When InAl3SbAs3 (P3m1) is calculated with DFT-HSE06, the calculated lowest direct bandgap is 1.165 eV and the harmonic mean of the directional hole effective masses is 0.242 mₑ. When Ag2InGaS4 (I-42m) is calculated with PBE0, the calculated lowest direct bandgap is 2.200 eV and the median optical excitation energy is 7.461 eV. When trirutile lithium hexafluorotitanate (6 GPa) is calculated with M08-HX, the calculated lowest direct bandgap is 10.84 eV. We ran DFT-r2SCAN on SnAl2ZnN4 (Pm) ((001)-plane biaxial strain: -1%) and found that its calculated lowest direct bandgap is 1.285 eV. We ran DFT (LDA) on CO2 (carbon dioxide) (P42/mnm) (2 GPa) and found that its calculated lowest direct bandgap is 6.776 eV. As measured, unstrained GeSe2 (P21/c) has a band gap of 2.5 eV (crystalline). When GeSe2 (I-42d) (+2.4% biaxial strain in the (001) plane) is calculated with GW (G0W0@HSE06), the calculated lowest direct bandgap is 3.448 eV. We ran evGW0@r2SCAN on K4Na2SbBi (P-6m2) (uniaxial [1-100] strain of -2.4%) and found that its calculated lowest direct bandgap is 0.859 eV. We ran HISS on BiSb5S2Te7 (Cm) and found that its calculated lowest direct bandgap is 0.605 eV. When BiNS2F6 (Cmmm) is calculated with rev-vdW-DF2, the calculated lowest direct bandgap is 1.482 eV. When In3ScC3 (P63/mmc) (at the lattice parameters of ScGa3C3) is calculated with SCAN+rVV10, the calculated lowest direct bandgap is 0.895 eV. When Mg5CaSe6 (C2/m) (+1.6% biaxial strain in (100), no Poisson relaxation) is calculated with DFT-PBEsol, the calculated lowest direct bandgap is 2.136 eV. When Al2Bi2BaO7 (R32) (uniaxial [0001] strain of -2%) is calculated with M06-2X, the calculated lowest direct bandgap is 7.536 eV. We ran DFT-HSE06 on Pb3MgSe2Te2 (Cmmm) and found that its calculated lowest direct bandgap is 0.786 eV. We ran DD-RSH-CAM on C5H5BO4 (P21/c) (+2.4% biaxial strain in (001), no Poisson relaxation) and found that its calculated lowest direct bandgap is 5.510 eV. We ran DFT (LDA) on GaInCu2S4 (I-42m) (4.5 GPa) and found that its calculated lowest direct bandgap is 0.370 eV. We ran M06-2X on cubic double perovskite strontium aluminum niobate and found that its calculated lowest direct bandgap is 7.979 eV. When AlZn2LiSe4 (I-4) is calculated with DFT-HSE06, the calculated lowest direct bandgap is 3.024 eV, the harmonic mean of the directional hole effective masses is 0.431 mₑ, the G_Hill is 24.77 GPa, the Hill Young's modulus EH is 64.12 GPa, the elastic stiffness constant C11 is 72.74 GPa and the elastic stiffness constant C12 is 42.10 GPa. We ran DSH on C4H4O2 (P-1) (1 GPa) and found that its calculated lowest direct bandgap is 7.462 eV. We ran HSE06+D3(BJ) on HfZr2S3Se3 (R3) and found that its calculated lowest direct bandgap is 2.053 eV and its median optical excitation energy is 4.740 eV. When GeH3F2NOS (P-1) (0.5 GPa) is calculated with vdW-DF3-opt1, the calculated lowest direct bandgap is 5.372 eV. We ran rev-vdW-DF2 on SnGeSTe (Pm) (+3% strain along [010], no Poisson relaxation) and found that its calculated lowest direct bandgap is 0.619 eV. We ran DFT-HSE06 on Zn4Li10O9 (P42/nmc) ((001)-plane biaxial strain: +1.5%) and found that its calculated lowest direct bandgap is 4.057 eV, its harmonic mean of the directional hole effective masses is 1.797 mₑ, its strain-induced change in total energy is 2.577 meV per atom and its ⟨σ∥⟩ (tension positive) is 2.877 GPa. When Cd2PbSnBr4I4 (P-1) ((100)-plane biaxial strain: +1.5%) is calculated with B3LYP, the calculated lowest direct bandgap is 3.567 eV. When SnPb2S3 (Immm) (starting from the Immm structure) is calculated with DFT-HSE06, the calculated lowest direct bandgap is 0.412 eV. When C8H6N2O2S4 (P-1) (0.5 GPa) is calculated with HISS, the calculated lowest direct bandgap is 2.263 eV and the harmonic mean of the directional hole effective masses is 0.778 mₑ. We ran DFT-HSE06 on Al4B3P7 (Imm2) and found that its calculated lowest direct bandgap is 1.661 eV. We ran rVV10 on C24H15F6O8BiS8 (P-1) and found that its calculated lowest direct bandgap is 0.352 eV. We ran DD-RSH-CAM on VOF3 (vanadium trifluoride oxide) (Aem2) and found that its calculated lowest direct bandgap is 6.740 eV. Experimentally, MgSiN2 (Pna21) has a smallest direct gap of 6.35 eV (film, optical transmittance). We ran DFT-HSE06 on orthorhombic MgSiN2 (Pna21) and found that its calculated lowest direct bandgap is 6.043 eV and its median optical excitation energy is 10.96 eV. We ran GW (G0W0@PBEsol) on C6H2Br2N2O (P212121) (3 GPa) and found that its calculated lowest direct bandgap is 3.628 eV. When orthorhombic potassium metaaluminate ((001)-plane biaxial strain: +0.8%) is calculated with DFT-HSE06, the calculated lowest direct bandgap is 5.794 eV. When Mg3Cd4S2Se5 (R3m) ((11-20)-plane biaxial strain: -1.2%) is calculated with DFT-HSE06, the calculated lowest direct bandgap is 1.262 eV, the strain-induced change in total energy is 2.826 meV per atom and the ⟨σ∥⟩ (tension positive) is -1.673 GPa.